| Formula | Symmetry | System | experiment | Functional | Remark | Result |
|---|---|---|---|---|---|---|
| TaMo2Si2C5 | No. 156 | - | - | HSE | - | volume per atom 12 Å3/atom |
| In2GaN3 | No. 164 | at a pressure of 20 GPa | - | GFN1-xTB (tight binding) | - | volume per atom 12 Å3/atom |
| antimony tritelluride | No. 2 | - | Sb2Te3 (phase not stated): band gap = 0.3 eV (approximate value, p-type) | HSE06+D3(BJ) | - | computed band gap 0.8 eV |
| ordered HgSe0.6Te0.4 | No. 44 | - | - | WC | doubtful: it includes the strain energy of another functional's geometry | formation energy from the elements -0.2 eV atom⁻¹ |
| HfSe | No. 194 | - | - | SevenNet-l3i5 (machine-learned potential) | - | energy relative to the P-6m2 phase 61.99 meV/atom |
| NaAg3Cl2I2 | No. 5 | - | - | DD-RSH-CAM+SOC | - | computed lowest direct bandgap 4.111 eV |
| YAlF6 | No. 225 | ε_biax = +3% in the (001) plane, all other strains zero | - | HSE | - | computed lowest direct bandgap 9.210 eV; E_strained − E_unstrained 21.71 meV/atom; mean in-plane normal stress in the tension-positive convention 6.806 GPa |
| MAX-phase Zr2InN | - | biaxially strained by -1.5% in the (0001) plane | - | HSE | - | volume per atom 17 Å3/atom |
| LaZnGaAl2 | No. 44 | - | - | GGA-PBEsol | - | formation energy from the elements -0.5 eV atom⁻¹ |
| HfMo2C2N | No. 156 | - | - | HSE | doubtful: it includes the strain energy of another functional's geometry | formation energy from the elements -0.4 eV atom⁻¹ |
| Zr2GaC | No. 160 | - | - | GGA-PBEsol | - | minimum optical phonon frequency ω_min at the Γ point (imaginary modes negative) 104.8 cm^-1 |
| Sr2Co3O5 | No. 71 | - | - | PET-OMat-S (machine-learned potential) | without LO-TO splitting | highest-frequency Γ mode without LO–TO splitting 554 cm^-1 |
| KAuO2 | Cmcm | -0.75% biaxial strain in the (001) plane | - | GGA-PBEsol | - | E_strained − E_unstrained 0.437 meV/atom; mean in-plane normal stress in the tension-positive convention -0.489 GPa |
| Hg3Zn3Se4Te2 | No. 8 | at a pressure of 1 GPa | - | LDA | - | computed band gap 0.0 eV |
| MgAg2SiSe4 | No. 121 | - | - | LDA | - | computed lowest direct bandgap 0.576 eV |
| TaPt2S3Se3 | No. 8 | - | - | HSE06+D3(BJ) | - | computed band gap 0.0 eV |
| β-Ti3Au | - | - | - | GGA-PBEsol | - | EPC constant λ 0.382; electron mean free path (EMFP) at room temperature 3.865 nm |
| lanthanum disulphide | No. 12 | - | - | r²SCAN | - | avg. 1NN shell distance (S site) 2.801 Å |
| Pt7Cu | Fm-3m | - | volume = 14.77 Å³/atom (diffraction) | rev-vdW-DF2 | - | volume per atom 15 Å3/atom |
| BaSbO3 | No. 12 | at the lattice parameters of BaBiO3 | - | r²SCAN | - | avg. NN distance rNN 2.251 Å; Sb-site bond length averaged over the 6 nearest neighbours 2.186 Å |
| MgMnSn | P4/nmm | - | - | PET-OMat-S (machine-learned potential) | - | formation energy from the elements 0.0 eV atom⁻¹ |
| Ba2HFCl2 | No. 115 | at the lattice parameters of Sr2HFCl2 | - | GGA-PBEsol | - | minimum optical phonon frequency ω_min at the Γ point (imaginary modes negative) 86.56 cm^-1; ε∞ (isotropic average) 3.812; n_avg (long-wavelength limit, mean over directions) 1.952; ne − no 0.005 |
| TiCr2CN2 | P3m1 | - | - | GGA-PBEsol | - | volume per atom 8 Å3/atom |
| Rb2NaMgF6 | No. 225 | - | - | HSE | - | bulk modulus K 39 GPa |